{"compound": "rock salt titanium(III) nitride", "system": "sheared by +1.5% between the [001] and [110] axes", "method": "MEAM (force field)", "ΔE vs. the undeformed cell [meV/atom]": 1.229, "stress in shear [GPa]": 2.751}
{"compound": "alpha-Ga2O3", "space_group": "R-3c", "system": "-1.5% biaxial strain in the (11-20) plane, other dimensions held", "method": "PBE", "average in-plane normal stress (+ tensile, − compressive) [GPa]": -7.235}
{"compound": "ordered InSb0.75P0.25", "space_group": "P-43m", "method": "LDA", "formation energy per atom [eV per atom]": -0.08}
{"compound": "ScLaTiAlO6", "space_group": "R3", "method": "LDA", "DOS within ~0.2 eV of EF [states/eV per atom]": 0.503, "spin polarisation near the Fermi level [%]": 96.52, "highest spin moment of any atom [Bohr magnetons]": 0.713}
{"compound": "Ag3Au3GaSb", "space_group": "R3m", "method": "PBEsol", "formation energy per atom [eV per atom]": 0.01}
{"compound": "CoNiCu2", "space_group": "Imm2", "method": "PBEsol", "DOS within ~0.2 eV of EF [states/eV per atom]": 1.068, "⟨vF⟩ [10⁵ m/s]": 2.480, "spin polarisation near the Fermi level [%]": -66.55, "highest spin moment of any atom [Bohr magnetons]": 1.576}
{"compound": "ordered Cd0.5Hg0.5S0.5Se0.5", "space_group": "Pmm2", "system": "(001) plane strained biaxially by +1.2%", "method": "MS2", "ΔE vs. the undeformed cell [meV/atom]": 0.936, "average in-plane normal stress (+ tensile, − compressive) [GPa]": 0.479}
{"compound": "GaAlP2", "space_group": "P3m1", "method": "PBEsol", "hole effective mass mh* harmonically averaged over directions [m₀]": 0.297}
{"compound": "LaGa5Al2O12", "space_group": "R3", "method": "PBEsol", "formation energy per atom [eV per atom]": -2.38}
{"compound": "Cd2SnS3", "space_group": "P-3m1", "method": "PBEsol", "a-axis lattice constant [angstrom]": 3.909, "cell parameter along the c axis [angstrom]": 9.506, "density [g/cm³]": 5.803, "average nearest-neighbour interatomic distance [angstrom]": 2.737}
{"compound": "TiTaVSi6", "space_group": "P2", "system": "(001) plane strained biaxially by -1%", "method": "SCAN", "DOS within ~0.2 eV of EF [states/eV per atom]": 0.264, "ΔE vs. the undeformed cell [meV/atom]": 4.267, "average in-plane normal stress (+ tensile, − compressive) [GPa]": -4.732}
{"compound": "NbCo", "space_group": "Pm-3m", "method": "PBEsol", "V/N [Å³ per atom]": 14.0}
{"compound": "ScPb2TaO6", "space_group": "Pmm2", "system": "under uniaxial strain of -3% in the [100] direction, other dimensions fixed", "method": "r2SCAN", "average nearest-neighbour interatomic distance [angstrom]": 2.035, "minimum first-shell distance around Ta [angstrom]": 1.851, "maximum first-shell Ta–neighbour separation r_max [angstrom]": 1.976}
{"compound": "ScTaNi2Ga2", "space_group": "Pmc2_1", "system": "in the ScTaPt2Ga2 lattice", "method": "r2SCAN", "average nearest-neighbour interatomic distance [angstrom]": 2.537, "mean distance between the Ni site and its first-shell neighbors [angstrom]": 2.800}
{"compound": "VNiP2S6", "space_group": "C2", "method": "r2SCANh", "net spin moment [μB per atom]": 0.10}
{"compound": "HfSn2SiO8", "space_group": "P3m1", "method": "PBEsol", "formation energy per atom [eV per atom]": -2.10}
{"compound": "Y3ScIn4B4N12", "space_group": "P3m1", "method": "PET-MAD-S 1.6 (machine-learned potential)", "elastic stiffness c44 [GPa]": 45.57, "Poisson's ratio (Voigt–Reuss–Hill average)": 0.260, "polycrystalline longitudinal elastic wave velocity vl [km s⁻¹]": 5.336, "isotropic aggregate VS [km s⁻¹]": 3.039, "Debye temperature (elastic) [K]": 433.6}
{"compound": "ordered In0.5Ga0.5N", "space_group": "Cm", "method": "PBE", "hole effective mass mh* harmonically averaged over directions [m₀]": 0.141}
{"compound": "PtSn4", "space_group": "Ccce", "system": "(001) plane strained biaxially by +1%", "method": "r2SCAN", "a-axis lattice constant [angstrom]": 6.529, "b [angstrom]": 11.58, "cell parameter along the c axis [angstrom]": 6.413, "density [g/cm³]": 9.177, "average nearest-neighbour interatomic distance [angstrom]": 2.814, "minimum first-shell distance around Pt [angstrom]": 2.814, "measured": "PtSn4 (orthorhombic PtSn4 type, Ccce): a = 6.421, b = 11.359, c = 6.377 Å (single crystal, 300 K, Ccca setting, single-crystal X-ray diffraction, on the paper's own axes)"}
{"compound": "cubic barium titanium oxide", "system": "(001) plane strained biaxially by +1.2%", "method": "SCAN", "V/N [Å³ per atom]": 12.9, "measured": "unstrained BaTiO3 (Pm-3m): volume 12.89 Å³/atom (diffraction)"}
{"compound": "Y2Sc2Al3N7", "space_group": "R-3m", "method": "PET-MAD-S 1.6 (machine-learned potential)", "V/N [Å³ per atom]": 10.9}
{"compound": "ordered Sc0.5Al0.5N", "space_group": "R-3m", "method": "GW (G₀W₀@PBE)", "calculated lowest direct bandgap [eV]": 3.878}
{"compound": "magnesium telluride", "space_group": "P6_3mc", "method": "HSE06@PBE", "calculated VBM–CBM gap [eV]": 3.11, "measured": "MgTe (F-43m): band gap 3.67 eV (2 K)"}
{"compound": "GaSb3SeTe5", "space_group": "Pm", "method": "vdW-DF-C09", "V/N [Å³ per atom]": 30.4}
{"compound": "hexagonal boron nitride", "system": "(0001) plane strained biaxially by +3%", "method": "GW (G₀W₀@PBE)", "calculated lowest direct bandgap [eV]": 4.822, "measured": "BN (hexagonal (h-BN), P63/mmc): smallest direct gap 6.45 eV (film, doped, 300 K, photocurrent excitation spectroscopy)"}
{"compound": "V2S3Se", "space_group": "P3m1", "method": "PBE", "remark": "doubtful: it includes the strain energy of another functional's geometry", "formation energy per atom [eV per atom]": -0.84}
{"compound": "silver tantalate", "space_group": "R-3c", "method": "PBEsol", "formation energy per atom [eV per atom]": -2.00}
{"compound": "ordered Hf0.5Ti0.5O2", "space_group": "P-4m2", "method": "LDA", "V/N [Å³ per atom]": 10.0}
{"compound": "Ti3VWC5", "space_group": "R3m", "system": "sheared by +4.5% between the [0001] and [1-100] axes", "method": "PBE", "average nearest-neighbour interatomic distance [angstrom]": 2.095, "minimum first-shell distance around C [angstrom]": 2.050, "maximum first-shell C–neighbour separation r_max [angstrom]": 2.203}
{"compound": "Co2HfGa2", "space_group": "I4/mmm", "method": "PBEsol", "V/N [Å³ per atom]": 14.2}
{"compound": "Al4N3P", "space_group": "P-6m2", "method": "PBE+D3(BJ)", "remark": "without LO-TO splitting", "ω_max(Γ) [cm^-1]": 865}
{"compound": "cubic lead hafnium oxide", "method": "MS2", "calculated VBM–CBM gap [eV]": 2.45, "measured": "PbHfO3 (perovskite, Pbam): band gap 3.4 eV (optical measurement)"}